| Compound | Symmetry | Case | observed | Theory | Remark | Result |
|---|---|---|---|---|---|---|
| ordered Hf$_{0.5}$Ti$_{0.5}$GeSi | C2 | - | - | PET-OMat-S (machine-learned potential) | - | bulk modulus B$_0$ 121 GPa |
| BiS$_2$ (bismuth disulfide) | C2/m | (001) slab, 4.4 Å thin film | - | DFT (PBE) | - | average nearest-neighbor distance 2.405 Å; film thickness (nucleus to nucleus) 3.108 Å; separation of the closest pair of atoms 2.106 Å |
| ordered ScIn$_{0.5}$Ga$_{0.5}$O$_3$ | R3 | - | - | SevenNet-l3i5+D3(BJ) (machine-learned potential) | - | bulk modulus B$_0$ 179 GPa |
| WMo | Cmmm | (100) surface, 11.1 Å film | - | DFT (PBEsol) | - | workfunction 4.13 eV |
| NaCrSe2 | R-3m | - | saturation moment per atom 0.75 μB (single crystal, in a saturating field, 2 K, SQUID magnetometry) | DFT (PBE) | - | magnetization M 0.75 Bohr magnetons per atom |
| CdIn$_2$ | - | (001) slab, ~8 Å thick ({111} of the parent cubic lattice), outermost In replaced by Sn | - | LDA (VWN)+SOC | - | calculated electronic band gap 0.00 eV |
| ordered In$_{0.5}$Ga$_{0.5}$As | Cm | (010) slab, 8.3 Å thin film | - | DFT (PBE) | - | ionization energy 4.87 eV |
| 2H-WSSe | P6$_3$mc | two-dimensional structure, 2 ML | - | hybrid DFT (HSE06) | doubtful | ionization energy 4.64 eV |
| ordered Mg$_{0.5}$Cd$_{0.5}$S$_{0.5}$Se$_{0.5}$ | P3m1 | (11$\bar{2}$0) slab, 4.2 Å thin film | - | MACE-MPA-0+D3(BJ) (machine-learned potential) | - | surface energy γ 0.49 J m-2 |
| ordered As$_2$Se$_{2.5}$S$_{0.5}$ | - | two-dimensional structure | - | PET-OMat-S+D3(BJ) (machine-learned potential) | - | heat of formation 0.02 eV atom⁻¹ |
| InN | F-43m | (110) surface, 10.6 Å film | - | DFT (PBEsol) | - | surface energy γ 1.45 J m-2 |
| Si$_2$CGe | P6$_3$mc | (11$\bar{2}$0) slab, 8.6 Å thin film | - | DFT (PBEsol) | - | ionization energy 4.50 eV |